First-principles data

titanium platinum sulfide (Ti2PtS6) [P-3m1]; LDA (VWN) (remark: doubtful: the gap is so narrow that the bands may be crossed or inverted); calculated lowest direct bandgap: 0.382 eV
NbMnPtAl [F-43m]; OFR2; enthalpy of formation: -0.41 eV atom⁻¹
tantalum iron boride (TaFeB2) [Pnma]; r2SCAN meta-GGA; ρ: 11.26 g/cc; ⟨dNN⟩: 2.000 Å; lattice constant a: 5.336 Å; b-axis lattice constant: 3.304 Å; c-axis length: 8.646 Å; mean distance between the tantalum site and the 14 closest atoms: 2.574 Å
21H-SiC [P3m1], +1% biaxial strain in the (0001) plane; Vashishta (force field); average volume per atom: 10.5 Å³ per atom [experimental value: unstrained SiC (R3m): volume = 10.35 Å³/atom (diffraction)]
C16H6S6 [C2/c], at 6 GPa; rVV10; average electron effective mass: 1.83 m_e
GdOF [Cmme]; PBEsol+U; average volume per atom: 12.1 Å³ per atom
Mn9Cd3CN2 [P-3m1]; SevenNet-0 (machine-learned potential) (remark: without LO-TO splitting); highest phonon wavenumber at q = 0 (without LO–TO splitting): 476 1/cm
BeMnSe2 [I-42d]; RS-DDH; calculated lowest direct bandgap: 3.465 eV; maximum local spin moment: 4.399 μ_B; median photon energy of the optical transitions: 7.003 eV
Mg-Hf-Co compound MgHfCo2 [Fm-3m]; WC; electronic density of states near the Fermi level (within about 0.2 eV): 0.364 states/eV per atom; mean magnitude of the group velocity on the Fermi surface: 3.346 10⁵ m/s
CeRuSbO [P4/nmm]; rev-vdW-DF2 (remark: doubtful: it includes the strain energy of another functional's geometry); enthalpy of formation: -1.69 eV atom⁻¹
Ba-Li-Y compound BaLi4Y4 [I4/mmm]; MS1; electronic density of states near the Fermi level (within about 0.2 eV): 0.998 states/eV per atom
titanium sulfide (TiS2) [Pa-3]; DFT-LDA; electronic density of states near the Fermi level (within about 0.4 eV): 0.690 states/eV per atom
Nb-Zn-Cd-In compound NbZnCd2In3 [C2/m]; r2SCAN meta-GGA; ρ: 7.898 g/cc; ⟨dNN⟩: 2.963 Å; lattice constant a: 10.22 Å; b-axis lattice constant: 6.010 Å; c-axis length: 6.013 Å; interaxial angle β in the conventional cell: 124.0 degrees
calcium tin fluoride (Ca3SnF2) [Cmcm], at 1 GPa; DFT (PBEsol); average volume per atom: 21.9 Å³ per atom
MgTaCo4Ga2 [P4/mmm]; OFR2; electronic density of states near the Fermi level (within about 0.2 eV): 0.514 states/eV per atom; DOS spin polarization near EF: 65.49 %; maximum local spin moment: 0.420 μ_B
As2S2Se [Pnnm]; HSE06 hybrid DFT; calculated band gap Eg: 0.50 eV [experimental value: As2S2Se (amorphous): optical gap = 1.79 eV (298 K, glass; edge at 15% transmission, 0.178 cm thick (absorption about 8 cm-1), optical transmission)]
cubic PbZrO3 [Pm-3m]; DFT (PBEsol); enthalpy of formation: -2.52 eV atom⁻¹
BaAuBiS3 [P21/m]; MACE-MPA-0 (machine-learned potential); Hill shear modulus: 16.62 GPa; polycrystalline Young's modulus (Hill): 44.41 GPa; Poisson's ratio νH in the Hill approximation: 0.336; longitudinal sound speed in the polycrystalline material: 3.162 km s⁻¹; aggregate shear-wave velocity VS: 1.572 km s⁻¹; θD^el: 176.6 K
BeZnSeTe [I-4m2]; r²SCAN+D3(BJ); energy relative to the Pmm2 ordering: 6.855 meV per atom
cesium mercury sulfide (Cs2Hg2S3) [C2/m]; HSE06 hybrid DFT; calculated lowest direct bandgap: 1.537 eV
manganese hafnium antimonide (MnHfSb2) [P-3m1]; AM05 (remark: doubtful: it includes the strain energy of another functional's geometry); enthalpy of formation: -0.19 eV atom⁻¹
Li3PSe4 [Pmn21]; DFT (PBEsol) (remark: without LO-TO splitting); highest phonon wavenumber at q = 0 (without LO–TO splitting): 444 1/cm
Mo2W2S5Te3 [P3m1]; HSE06 hybrid DFT; calculated band gap Eg: 0.31 eV
potassium manganese oxide (K3MnO4) [I-42m]; r2SCAN meta-GGA; maximum local spin moment: 1.701 μ_B